Calculated properties

| Compound | Space group | System | Functional | Remark | Result | experiment |
|---|---|---|---|---|---|---|
| TiSi | Cmmm | - | PET-MAD-S 1.6 (machine-learned potential) | - | mean atomic volume 14.5 Å^3/atom | - |
| Fe | I4/mmm | - | vdW-DF-C09 | - | total magnetic moment per atom 0.00 μ_B/atom | Fe (bct, I4/mmm): saturation moment per atom 2.2 μB (40 K, 0.8 nm film on MgO(001), Au capped, polarised neutron reflection) |
| FeNbSe4 | P2/m | - | DFT-LDA | - | density of states within about 0.2 eV of the Fermi energy 0.542 states/eV per atom; spin polarization around the Fermi energy -44.13 %; largest single-site spin moment (m_max) 0.824 Bohr magnetons | - |
| 1T-NbSe2 | - | biaxially strained by -0.5% in the (0001) plane | r²SCAN+rVV10 | - | mean atomic volume 21.9 Å^3/atom | unstrained NbSe2 (P-6m2): volume 21.56 Å³/atom (diffraction) |
| ordered CdSe0.5S0.5 | P-4m2 | (001) in-plane biaxial strain of +1.5%, no out-of-plane cell relaxation | SevenNet-0 (machine-learned potential) | - | elastic strain energy 3.858 meV per atom; ⟨σ_∥⟩ (tension positive) 1.421 GPa | - |
| Fe-Co-Cu compound Fe2CoCu | P2/m | - | EAM (force field) | - | compression modulus 139 GPa | - |
| AlZrTaC3 | C2 | - | PW91 | - | mean atomic volume 11.5 Å^3/atom | - |
| BiNb2PS4 | P-3m1 | - | WC | - | density of states within about 0.2 eV of the Fermi energy 0.300 states/eV per atom | - |
| calcium palladium mercury oxide Ca2PdHgO4 | P4/mmm | - | GGA-PBEsol | doubtful | density of states within about 0.2 eV of the Fermi energy 0.204 states/eV per atom | - |
| demicheleite-(Br) (BiSBr) | - | - | PET-MAD-S 1.6+D3(BJ) (machine-learned potential) | - | mean atomic volume 27.5 Å^3/atom | volume 26.00 Å³/atom (diffraction) |
| CoAg3Cu2 | P4mm | - | DFT-LDA | doubtful: it includes the strain energy of another functional's geometry | enthalpy of formation 0.24 eV atom⁻¹ | - |
| Cu6SeS5 | Cm | - | AM05 | - | density of states within about 0.4 eV of the Fermi energy 0.357 states/eV per atom | - |
| cubic K2SiF6 | Fm-3m | +1.6% uniaxial strain along [001] | GGA-PBE | - | m_e* 0.58 m₀ | - |
| scandium zinc aluminum oxide ScZnAlO4 | R3m | biaxially strained by -3% in the (0001) plane | rigid-ion Morse (force field) | - | mean atomic volume 10.3 Å^3/atom | - |
| Al4B3P7 | Cm | biaxially strained by +0.5% in the (001) plane | PET-OMAD-S+D3(BJ) (machine-learned potential) | - | elastic strain energy 0.577 meV per atom; ⟨σ_∥⟩ (tension positive) 1.134 GPa | - |
| Al2Cu3 | R-3m | - | revTPSS | - | density of states within about 0.2 eV of the Fermi energy 0.292 states/eV per atom | - |
| lead cadmium telluride Pb3CdTe4 | Imma | - | GFN1-xTB (tight binding) | - | mean atomic volume 29.9 Å^3/atom | - |
| bismuth aluminum oxide Bi2Al4O9 | Pbam | - | GGA-PBE | - | cell length a 7.799 angstrom; lattice parameter b 8.242 angstrom; lattice parameter c 5.766 angstrom; density 6.002 g/cm³; average nearest-neighbor distance 1.871 angstrom; minimum distance from Bi to its nearest neighbors 2.176 angstrom | a = 7.712, b = 8.112, c = 5.708 Å (diffraction, on the paper's own axes), density 6.12 g/cm³ |
| yttrium scandium gallium nitride YSc2GaN4 | C2/m | - | DFT-LDA | - | mean atomic volume 11.4 Å^3/atom | - |
| Cu3TaAs2I2 | Cmm2 | (010) in-plane biaxial strain of +1.5%, no out-of-plane cell relaxation | GGA-PBE | - | m_e* 1.32 m₀ | - |
| Ge3N4 | I-43d | - | MACE-MPA-0+D3(BJ) (machine-learned potential) | - | mean atomic volume 11.6 Å^3/atom | - |
| Nd-Fe-Pb compound Nd2Fe2Pb | P4/mbm | - | GGA-PBE | - | cell length a 7.489 angstrom; lattice parameter c 4.141 angstrom | - |
| lanthanum titanium aluminum oxide LaTiAl2O6 | R32 | pressure: 7.5 GPa | PET-OMat-S (machine-learned potential) | - | mean atomic volume 10.1 Å^3/atom | - |
| AlTaSe2Te2 | - | two-dimensional structure, uniaxial strain ε_xx = -3%, x ∥ shortest lattice vector | GGA-PBE | doubtful | work function 4.73 eV | - |
| B1 HfC | - | +1.12% [001]/[110] shear strain | vdW-DF-cx | - | density of states within about 0.2 eV of the Fermi energy 0.142 states/eV per atom; elastic strain energy 0.836 meV per atom; stress in shear 1.956 GPa | - |
| Sc3AlN4 | C2/m | - | GGA-PBEsol | doubtful: the gap is so narrow that the bands may be inverted | m_h* (harmonic average over directions) 0.397 m₀ | - |
| ordered Si0.5Ge0.5 | Pmma | biaxially strained by -1% in the (010) plane | GGA-PBEsol | - | cell length a 3.888 angstrom; lattice parameter b 3.957 angstrom; lattice parameter c 5.492 angstrom; density 3.958 g/cm³; average nearest-neighbor distance 2.376 angstrom; minimum distance from Ge to its nearest neighbors 2.401 angstrom | - |
| Fe-Pt-Ni compound FePt2Ni | P4/mmm | biaxially strained by +1% in the (110) plane | GGA-PBE | - | density of states within about 0.2 eV of the Fermi energy 0.865 states/eV per atom; spin polarization around the Fermi energy -54.54 %; largest single-site spin moment (m_max) 3.199 Bohr magnetons; elastic strain energy 3.218 meV per atom; ⟨σ_∥⟩ (tension positive) 3.757 GPa | - |
| Ti-W-Ir compound Ti3W3Ir2 | Pmm2 | biaxially strained by +2.4% in the (001) plane | r²SCAN | - | maximum first-shell bond length around titanium 3.150 angstrom; perpendicular strain ε_⊥ along the (001) normal -1.363 % | - |
| TaW2MoS8 | Pmm2 | -2% uniaxial strain along [100] | GFN1-xTB (tight binding) | - | computed band-gap energy 0.00 eV | - |
| lead zirconium oxide PbZrO3 | P4mm | - | GGA-PBEsol | without LO-TO splitting | ω_max(Γ) 554 1/cm | - |
| Sc4In2AlN7 | R3m | - | GGA-PBE | - | mean atomic volume 11.5 Å^3/atom | - |